First-principles data

formula; symmetry; case; functional; remark; result; experiment
Al₈Ni₆Zn; #148; -; hybrid DFT (HSE06); doubtful; average DOS within approximately ±0.4 eV of the Fermi level 0.264 states/eV per atom; -
Cl₆Li₂Te; #162; -; HSE06+D3; -; "cell parameter a 6.415 angstrom; lattice parameter c 6.057 angstrom; volumetric mass density 2.724 g/cm³; mean nearest-neighbour distance 2.545 angstrom; average interlayer distance d 6.057 angstrom"; -
GaInLi₂Te₄; #82; neutral Ga on the Li site (site 2 of 2), supercell of 40 atoms; GW (G0W0@r2SCAN); doubtful; computed largest energy gap near the Fermi level 1.498 eV; -
Pd₂ScY; #71; -; hybrid DFT (HSE06); -; average DOS within approximately ±0.4 eV of the Fermi level 0.516 states/eV per atom; -
LiAuC2; P-6m2; (11-20) surface, 16.9 Å film; PET-OMat-S (machine-learned potential); -; surface energy γ 0.19 J/m2; -
C₃OZr₄; #65; neutral interstitial H atom, supercell of 32 atoms; SCAN+rVV10; -; average DOS within approximately ±0.4 eV of the Fermi level 0.238 states/eV per atom; -
Ru₂WZn(110); #123; slab thickness = 6.5 Å; DFT (r2SCAN); -; surface energy γ 2.57 J/m2; -
CuSr₂(101); #140; slab thickness = 10.3 Å; hybrid DFT (HSE06); -; average DOS within approximately ±0.2 eV of the Fermi level 0.712 states/eV per atom; -
Na₃S₄Ta(100); #121; slab thickness = 6.2 Å; HISS; doubtful: it includes the strain energy of another functional's geometry; surface energy γ 0.21 J/m2; -
BeCN₂(100); #119; slab thickness = 8.9 Å; HISS; -; computed minimum direct band gap 6.099 eV; -
Al₄CoNi₂Pt(110); #99; slab thickness = 6.1 Å; hybrid DFT (HSE06); doubtful: it includes the strain energy of another functional's geometry; surface energy γ 1.60 J/m2; -
CrNi3; P4/mmm; -; v2-sregTM; -; average DOS within approximately ±0.4 eV of the Fermi level 1.417 states/eV per atom; -
cubic perovskite FeO₃Sr; #221; Co substituting for Fe, on 1 of 8 sublattice sites; r2SCAN+rVV10; doubtful: the run may have ended in a false, metastable or unconverged electronic or spin state; "average DOS within approximately ±0.4 eV of the Fermi level 0.206 states/eV per atom; spin polarisation of the electronic states near the Fermi level -24.38 %; cell spin magnetic moment 27.8 μB; maximum local spin moment 3.270 μB"; -
HfPdGe; P63mc; neutral Hf vacancy, 36-atom cell, from the pure elements; hybrid DFT (HSE06); doubtful: it includes the strain energy of another functional's geometry; ΔEf 3.55 eV; -
CaIn₄Ti₂; #139; -; WC; -; average DOS within approximately ±0.4 eV of the Fermi level 0.868 states/eV per atom; -
CaAg2Ga2; P4/nmm; (100) surface, 6.4 Å film; GAM; doubtful; average DOS within approximately ±0.2 eV of the Fermi level 0.500 states/eV per atom; -
MgTl2SiTe4; I-42m; (100) surface, 16.7 Å film; WC; -; EA 4.69 eV; -
AgNi5Te8; I-4m2; neutral Ag-on-Te antisite (next to 4 Ni), 28-atom cell; HSEsol; -; average DOS within approximately ±0.4 eV of the Fermi level 0.418 states/eV per atom; -
Ta2Se; P4/nmm; sheet, 1 layer; DFT (LDA); -; average DOS within approximately ±0.2 eV of the Fermi level 0.717 states/eV per atom; -
FeSi-type GeRu; -; -; r2SCAN0; doubtful; "computed largest energy gap near the Fermi level 1.493 eV; computed HOMO-LUMO gap 1.493 eV"; band gap 0.15 eV (B20 cubic, ceramic, electrical resistivity)
thortveitite (O₇Sc₂Si₂); -; Re substituting for Sc, on 1 of 8 sublattice sites; hybrid DFT (HSE06); doubtful: two programs disagree under PBEsol; maximum local spin moment 1.271 μB; -
Ba₂S₄Si; #11; Al substituting for Si, on 1 of 4 sublattice sites; r2SCAN+D4; -; substitutional energy 0.67 eV; -
BiKSTe(11-20); #160; slab thickness = 4.3 Å; hybrid DFT (HSE06); -; computed energy band gap 2.65 eV; -
Ca₅Zn₃; #69; Ga substituting for Zn (site 2 of 3), on 1 of 12 sublattice sites; DFT-PBEsol; -; average DOS within approximately ±0.4 eV of the Fermi level 0.901 states/eV per atom; -
NaBeP; P63/mmc; -; DFT (r2SCAN); -; V/N 17.1 A^3/atom; -
Ge₂I₆Sr; #12; two-dimensional structure, 2L; hybrid DFT (HSE06); -; EA 3.54 eV; -
MnCr2Se4; P-1; -; DFT-PBEsol; -; maximum local spin moment 3.882 μB; -
Cu5In; Cmmm; -; OFR2; -; average DOS within approximately ±0.4 eV of the Fermi level 0.311 states/eV per atom; -
ScAlGe; Cmcm; (100) surface, 5.9 Å film; mBEEF; doubtful: it includes the strain energy of another functional's geometry; surface energy γ 1.31 J/m2; -
Fr₂H₆Pd(110); #225; slab thickness = 12.8 Å; DFT-PBEsol; -; computed energy band gap 3.28 eV; -
BNi; #63; -; DFT-PBEsol; -; average DOS within approximately ±0.4 eV of the Fermi level 0.311 states/eV per atom; -
AsMg₂PSr; #65; -; hybrid DFT (HSE06); -; "cell parameter a 5.932 angstrom; lattice parameter b 13.32 angstrom; lattice parameter c 5.935 angstrom; volumetric mass density 3.430 g/cm³; mean nearest-neighbour distance 2.763 angstrom; average distance from Sr to its 8 nearest neighbors 3.456 angstrom"; -